First-principles data

| compound | symmetry | system | theory | result | measured |
|---|---|---|---|---|---|
| tetragonal InScB2N4 | P4/mmm | - | DFT-PBEsol | bulk modulus 215 GPa | - |
| monoclinic AuCl3 | P21/c | at 4 GPa | MACE-MPA-0+D3(BJ) (machine-learned potential) | mean atomic volume 22.1 Å³ per atom | AuCl3 (P21/c) at ambient pressure: volume 26.81 Å³/atom (diffraction) |
| Ca6W2N6O | R-3 | - | mTASK | CBM effective mass 1.45 m₀ | - |
| monoclinic BiSn4In4Sb3 | Cm | - | PET-MAD-S 1.6 (machine-learned potential) | mean atomic volume 30.1 Å³ per atom | - |
| tetragonal Ba5As2OSe | P4/mmm | - | TPSSh | computed direct band gap 1.161 eV; median optical transition energy 4.297 eV | - |
| orthorhombic BaP2O4H4 | Ccce | +0.5% uniaxial strain along [001] | rev-vdW-DF2 | hole effective mass (harmonic mean over directions) 1.502 m₀; strain-induced change in total energy 0.010 meV/atom; σ (uniaxial, tension positive) 0.223 GPa | - |
| tetragonal Pd3RuGe2Si2 | P4mm | +0.75% biaxial strain in the (001) plane | PBEsol+DMFT | max. long-lived d moment (PM state) 0.370 μB; max. instantaneous d moment 1.467 μB; quasi-particle mass in units of the bare band mass 1.575 | - |
| orthorhombic Cr2B | Fddd | +4.5% uniaxial strain along [100] | DFT-r2SCAN | unit-cell edge length a 4.378 Å; unit cell dimension b 7.212 Å; lattice constant c 14.40 Å; ρ_calc 6.707 g/cm^3; average nearest-neighbor distance ⟨d_NN⟩ 2.156 Å; smallest first-neighbour distance of boron 2.109 Å | Cr2B (Fddd): a = 4.261, b = 7.402, c = 14.704 Å (powder, X-ray diffraction, on the paper's own axes); unstrained Cr2B (orthorhombic, Fddd): density 6.53 g/cm³ (calculated from the unit cell) |